Formula  Space group  experiment  Functional  Result
LuLiOSe  P4/nmm  -  r2SCAN shifted to the HSE06 gap  onset of direct absorption at 1 per μm 4.17 eV; calculated onset above band gap 0.80 eV; onset of direct absorption at 10 per μm 4.35 eV; direct absorption at 589 nm 0.00 per μm; efficiency of an ideal solar cell 0.5 μm thick by direct absorption 0.0 %
C10H14CoN8O2  P-1  -  r2SCAN+rVV10  nearest neighbours (C–H) 1.09 Å; nearest neighbours (C–N) 1.17 Å; nearest neighbours (C–O) 1.25 Å; nearest neighbours (Co–N) 2.05 Å
Al6HfSc2  P6/mmm  -  DFT-r2SCAN  unscreened plasma energy of free electrons 4.43 eV; least unscreened plasma energy over polarisations 3.06 eV; lowest plasmon 15.84 eV; sunlight absorbed by an opaque piece 44 %; daylight through a 10 nm film 24 %; width of hyperbolic range 0.00 eV
Se3S2  Cc  -  r2SCAN+rVV10  hole mass (normal to the ab plane) 0.80 m_e; hole mass (along a) 3.4 m_e; hole mass (along b) 9.2 m_e
RhZr2Sc  P4mm  -  DFT-r2SCAN  nearest neighbours (Sc–Rh) 2.80 Å; nearest neighbours (Zr–Rh) 2.83 Å; nearest neighbours (Zr–Zr) 3.13 Å
Ti3Na2Cl8  C2/m  -  r2SCAN+U  hole mass (along b) 5.6 m_e; hole mass (at 3° from a) 18 m_e
Sn4AuSb2  C2/m  -  r2SCAN+rVV10  mean Bader charge (Au) -0.89 e; mean Bader charge (Sn) 0.41 e; mean Bader charge (Sb) -0.37 e
ScMnLa2S5  Cmc21  -  DFT-r2SCAN  nearest neighbours (Mn–S) 2.32 Å; nearest neighbours (Sc–S) 2.58 Å; nearest neighbours (La–S) 2.92 Å
AuRh2CoSc4  R-3m  -  DFT-r2SCAN  sizes of spin moments (with spin-orbit coupling, Co) 1.52 μB; sizes of spin moments (with spin-orbit coupling, Rh) 0.21 μB
C14H10CuI2O5  P-1  -  r2SCAN+rVV10  mean Bader charge (Cu) 1.22 e; mean Bader charge (H) 0.18 e; mean Bader charge (C) 0.19 e; mean Bader charge (O) -1.21 e; mean Bader charge (I) 0.16 e
C8H6ClN3O  P-1  volume = 10.88 Å³/atom (296 K, diffraction)  r2SCAN+rVV10  volume 10 Å³ per atom
CrLi2O3  C2/c  -  r2SCAN+U  calculated band gap 1.9 eV
CdBaSiSe4  Ama2  -  r2SCAN+rVV10  volume 29 Å³ per atom
AgPt2Y2  P4/mbm  -  DFT-r2SCAN  interband ε2 (3 eV) 12; interband ε2 (5 eV) 6.6
AgClF2  P-1  -  DFT-HSE06  calculated least direct gap 2.04 eV
NpPbK2O6  Fm-3m  -  DFT-r2SCAN  volume 15 Å³ per atom
Co5FeZr6  Cmmm  -  DFT-r2SCAN  magnetic moment 0.4 μB per atom
Ni2MoWP4  P-6m2  -  DFT-r2SCAN  reflectance (450 nm) 50 %; reflectance (550 nm) 47 %; reflectance (633 nm) 47 %; reflectance (650 nm) 47 %
Pd2BaSbAs  I4/mmm  -  DFT-r2SCAN  volume 23 Å³ per atom
NbTl2CsBr8  P2/m  -  r2SCAN+rVV10 shifted to the HSE06 gap  calculated onset above band gap 0.03 eV; onset of direct absorption at 10 per μm 1.44 eV; direct absorption at 589 nm 14 per μm; efficiency of an ideal solar cell 0.5 μm thick by direct absorption 32.3 %
YbCa2AsCl3  P4/mmm  -  r2SCAN+rVV10  electron mass (in the ab plane) 0.55 m_e; electron mass (along c) 0.24 m_e
CaPd5Sn3  Cmcm  -  DFT-r2SCAN  mean interband ε2 from 800 to 2500 nm 42
Rh2LaSrO6  Pmn21  -  DFT-r2SCAN  magnetic moment 0.1 μB per atom
AlSb2Te2BrCl4  C2/c  -  r2SCAN+rVV10 shifted to the HSE06 gap  refractive index at long wavelengths 2.74; electronic permittivity 7.50; refractive index at 589 nm 3.23; birefringence at long wavelengths 0.425; birefringence at 589 nm 1.032; onset of direct absorption at 1 per μm 1.75 eV